Computed values

Ga6PdRu5 (C2/m), Zn substituting for Ga (Zn_Ga) (next to 6 Ga, 1 Pd and 7 Ru), on 1 of 12 sublattice sites
functional: DFT-r2SCAN
cell parameter a: 7.370 angstrom
lattice parameter b: 12.73 angstrom
lattice parameter c: 4.252 angstrom
average distance from the impurity site to the 14 nearest atoms: 2.777 angstrom
volume change per atom: -0.025 %

ordered In0.375Ga0.625Se (P3m1), neutral Se vacancy defect (Vac_Se) (site 8 of 8), 64 atoms/cell
functional: r2SCAN+D3(BJ)
average nearest-neighbor outward relaxation at the defect site: -0.266 angstrom
greatest distance moved by any host atom: 0.271 angstrom

Sc5RbSe8 (C2/m)
functional: PET-OMat-S (machine-learned potential)
arithmetic mean of the Voigt and Reuss shear moduli: 22.54 GPa
Young's modulus E in the Hill approximation: 56.52 GPa
maximum zone-centre vibrational frequency of the computational cell: 296.5 cm^-1
ν_H: 0.254
v_L (polycrystal): 4.008 km s⁻¹
v_t (polycrystal): 2.303 km s⁻¹

Pd5Se (C2/m), (100) surface, 15.4 Å film
functional: optB86b-vdW
remark: doubtful: it includes the strain energy of another functional's geometry
surface formation energy: 1.6 J/m^2

MoLa2O6 (I41/acd), Cu substituting for Mo (Cu_Mo), on 1 of 4 sublattice sites
functional: DFT-PBEsol
calculated largest energy gap near the Fermi level: 1.757 eV
calculated E_gap (HOMO-LUMO): 0.034 eV
experiment: MoLa2O6 (I41/acd): optical gap = 3.65 eV (at an unstated temperature, by reflection spectroscopy, on a powder)

Mg15PTe16 (R3m)
functional: DFT-r2SCAN
maximum spin magnetic moment on a single atom: 0.485 μ_B

Nb2CN(100) surface (Imm2), 6.0-Å-thick slab
functional: DFT-PBEsol
surface formation energy: 3.0 J/m^2

Ruddlesden-Popper Sr2TiO4 (I4/mmm), Ta substituting for Ti, 1 in 9
functional: DFT-HSE06
energy of substitution: 1.2 eV

TaZrHf2S8 (P2/m), La substituting for Hf (La_Hf) (site 1 of 2), on 1 of 4 sublattice sites
functional: rev-vdW-DF2
remark: doubtful: it includes the strain energy of another functional's geometry
energy of substitution: 1.6 eV

Ti3Si2 (P4/mbm)
functional: PBEsol+DMFT
largest long-lived d-shell local moment in the paramagnetic state: 0.195 μ_B
instantaneous d-shell moment (maximum over sites): 1.648 μ_B
effective mass enhancement: 1.182

ordered Cd1.5Zn0.5SnO4 (Pm), neutral Sn vacancy defect (Vac_Sn) (site 2 of 2), 28 atoms/cell
functional: DD-r2SCANH
remark: doubtful: the k-points may have missed a band edge, or a crossing of bands
calculated largest energy gap near the Fermi level: 1.230 eV
calculated E_gap (HOMO-LUMO): 1.230 eV

InCuPd2(11-20) surface (P3m1), 4.4-Å-thick slab
functional: DFT-r2SCAN
surface formation energy: 1.1 J/m^2

Mg3Au4Sn (Im-3m)
functional: DFT-HSE06
near-Fermi-level density of states (DOS, window half-width ≈ 0.4 eV): 0.238 states/eV per atom

ZnFe5(010) surface (Cmmm), 11.8-Å-thick slab
functional: DFT-PBEsol
magnetic moment per atom: 2.0 μ_B/atom

CrMgO3(0001) surface (R-3), 9.1-Å-thick slab
functional: DFT-r2SCAN
near-Fermi-level density of states (DOS, window half-width ≈ 0.2 eV): 0.309 states/eV per atom
spin polarization near E_F: 100 %
maximum spin magnetic moment on a single atom: 2.223 μ_B

Li2HOCl (P4mm), neutral Li vacancy, 40-atom cell
functional: r2SCAN+D3(BJ)
remark: doubtful: the result may have an error that comes from the set-up or the analysis
maximum spin magnetic moment on a single atom: 0.124 μ_B

ordered Sn0.25Ge0.75 (C2), neutral Sn vacancy defect (Vac_Sn) (site 1 of 2), 36-atom host supercell, Sn-rich regime
functional: DFT-PBEsol
remark: doubtful: it relaxed to a cell whose proportions differ from the given one's by over 8%
ΔE_f: 2.3 eV

pyrite-type GeN2(001) surface (Pa-3), 4.7-Å-thick slab
functional: DFT-HSE06
calculated minimum direct band gap: 3.062 eV

Sn2Pb3S4Se (C2), Bi substituting for Pb (Bi_Pb) (site 3 of 3), on 1 of 15 sublattice sites
functional: DFT (LDA)
remark: doubtful: it includes the strain energy of another functional's geometry
energy of substitution: 1.0 eV

half-Heusler NiZrGe
functional: DFT-PBEsol
arithmetic mean of the Voigt and Reuss shear moduli: 86.49 GPa
Young's modulus E in the Hill approximation: 218.1 GPa
C11: 269.4 GPa
C12: 93.42 GPa
C44: 85.51 GPa
ν_H: 0.261

MgIn2Se4 (P-42m), neutral Cu interstitial, 28-atom cell, from the pure elements
functional: WC
remark: doubtful: it includes the strain energy of another functional's geometry
ΔE_f: 0.6 eV

TiCoAgAl (P4mm), (110) surface, 8.0 Å film
functional: DFT-PBEsol
near-Fermi-level density of states (DOS, window half-width ≈ 0.2 eV): 0.749 states/eV per atom

AgPd2Sc4, (0001) thin film, thickness ≈ 15 Å, indices referred to the ordered cell, Lu substituted for the outermost Sc
functional: DFT-HSE06
near-Fermi-level density of states (DOS, window half-width ≈ 0.2 eV): 0.651 states/eV per atom

Ga2Ta4N (Pbam)
functional: PET-MAD-S 1.6 (machine-learned potential)
arithmetic mean of the Voigt and Reuss shear moduli: 99.15 GPa
Young's modulus E in the Hill approximation: 252.1 GPa
ν_H: 0.271
v_L (polycrystal): 4.824 km s⁻¹
v_t (polycrystal): 2.702 km s⁻¹
θ_D^el: 360.5 K